{"compound": "SrPbHf2O6", "space_group": "Imm2", "method": "LDA", "remark": "doubtful: it includes the strain energy of another functional's geometry", "ΔH_f [eV atom⁻¹]": -3.35}
{"compound": "monoclinic Hf2Se3", "space_group": "C2/m", "system": "lattice parameters set to Hf2S3 values", "method": "HSE06", "calculated bandgap energy [eV]": 0.00}
{"compound": "tetragonal La4GeTeSe2", "space_group": "I4/mmm", "method": "PBEsol", "density [g/cm3]": 6.474, "⟨d_NN⟩ [Å]": 3.041, "a-axis lattice constant [Å]": 6.164, "c-axis length [Å]": 12.34, "mean distance between the germanium site and the 6 closest atoms [Å]": 3.045}
{"compound": "C38H22", "space_group": "P21/c", "system": "at 2 GPa", "method": "rVV10", "remark": "doubtful: the cell isn't fully relaxed", "harmonic average of the effective mass of holes over crystal directions [m0]": 2.182}
{"compound": "chalcopyrite magnesium silicon phosphide", "space_group": "I-42d", "experiment": "volume 20.65 Å³/atom (diffraction)", "method": "PBEsol+D3(BJ)", "cell volume per atom [Å^3/atom]": 20.2}
{"compound": "rhombohedral TlRhSe2", "space_group": "R-3m", "method": "PBEsol", "cell volume per atom [Å^3/atom]": 21.8}
{"compound": "RhNi6Au", "space_group": "P4/mmm", "method": "SOGGA", "magnetic moment per atom [μ_B/atom]": 0.58}
{"compound": "monoclinic CrRu2Rh6", "space_group": "C2/m", "method": "MACE-MPA-0 (machine-learned potential)", "cell volume per atom [Å^3/atom]": 13.9}